crystal & symmetry & system & experiment & method & mean atomic volume [Å^3/atom] \\
\hline
Fe4 K2 O7 & #162 & - & - & PBE+U & 13 \\
Co1 Fe14 Ni1 & #65 & under biaxial strain of -1% in the (001) plane & - & EAM (force field) & 12 \\
Cd3 Cu3 P4 & #111 & pressurized to 6 GPa & - & PET-OMAD-S (machine-learned potential) & 18 \\
Gd2 Pd1 Tb1 & #62 & - & - & PBE+U & 29 \\
Al1 Co2 Ti1 & #123 & - & - & SevenNet-0 (machine-learned potential) & 12 \\
Ti & Fm-3m & - & Ti (P63/mmc): volume 17.66 Å³/atom (diffraction) & LDA & 16 \\
GaAlO3 & R-3 & - & - & SevenNet-0+D3(BJ) (machine-learned potential) & 9 \\
LuSnPBr & R3m & -0.75% uniaxial strain along [0001] & - & rVV10 & 28 \\